formula	space group	measured	theory	E_f [eV atom⁻¹]
MgCd3S4	P-43m	-	DFT-HSE06	-1.0
GaSn2Bi	I-42d	-	DFT (LDA)	0.1
Mg3HgTe4	I-42m	-	r2SCAN+rVV10	-0.8
Ra3Sc2O5I2	I4/mmm	-	HSE06+D3	-3.0
Na3GaS3	P21/c	-	DFT-r2SCAN	-1.2
Zr2Nb2C3	R-3m	-	r2SCAN+rVV10	-0.8
Ag2S	Cmcm	Ag2S (α): formation enthalpy -32.59 kJ/mol (298.15 K)	DFT-r2SCAN	-0.1
SmAg2Zn3	P6/mmm	-	DFT-r2SCAN	-0.3
columbite-type MgV2O6	-	MgV2O6 (C2/m): formation enthalpy -526.19 kcal/mol, or -2.5353 eV/atom (298 K)	DFT-r2SCAN	-2.7
B6As	R-3m	-	DFT-r2SCAN	-0.2
NaAlTe2	I-42d	-	r2SCAN+rVV10	-0.8
LaMg4Zn2	Cmmm	-	DFT-r2SCAN	-0.2
TlCrTeO6	P-31c	-	r2SCAN+U	-1.5
Ru2Si	Pnma	-	DFT-r2SCAN	-0.4
Ti3ON3	I-43m	-	DFT-r2SCAN	-2.1
SrCu2GeSe4	Ama2	-	DFT-r2SCAN	-0.8
Y5Ga2O2	Imma	-	DFT-r2SCAN	-1.7
As3TeSe2	P-3m1	-	r2SCAN+rVV10	0.0
CuNi3O4	Cmmm	-	r2SCAN+U	-1.1
MnP-type IrSi	Pnma	formation enthalpy -133.89 kJ/mol	DFT-r2SCAN	-0.7
Na5InS4	P21/m	-	r2SCAN+rVV10	-1.2
Rb2P2S6	Immm	-	r2SCAN+rVV10	-0.8
Co5B2P	I4/mcm	-	DFT-r2SCAN	-0.3
Ti4CN	P21/c	-	DFT-r2SCAN	-1.1
Ho4MgS7	Cm	-	r2SCAN+rVV10	-2.3
FeCr2S4	C2/m	FeCr2S4 (Fd-3m): formation enthalpy -488.4 kJ/mol, or -0.7231 eV/atom (powder, 298.15 K, solid-state galvanic cell EMF)	DFT-r2SCAN	-0.9
stannite Cu2MnSnS4	-	-	DFT-r2SCAN	-0.6
Ga2PbTe	I-42d	-	HSE06+D3	0.0
zircon-type TiSiO4	-	-	DFT-HSE06	-2.9
CdZn2S3	Cmc21	-	DFT-HSE06	-0.9
BiNiO(AsO4)	P-1	-	DFT-r2SCAN	-1.4
MgB9N	R-3m	-	DFT-r2SCAN	-0.4